Within PET-MAD-S 1.6 (machine-learned potential), Zr2NiSi (Pmmn) is found to have a V/N of 18 Å3/atom.
C7H6N2 (P2_1) (at 0.5 GPa) was studied in HSE06+D3, where its d_max from N to its first coordination shell equals 1.345 angstrom and its volume change equals -3.795 %.
Within PET-MAD-S 1.6+D3(BJ) (machine-learned potential), LaFAt2 (R3m) is found to have a V/N of 32 Å3/atom.
orthorhombic copper cadmium germanium sulfide was studied in HSE06, where its V/N equals 20 Å3/atom. Measurements on it find a volume of 19.85 Å³/atom (diffraction).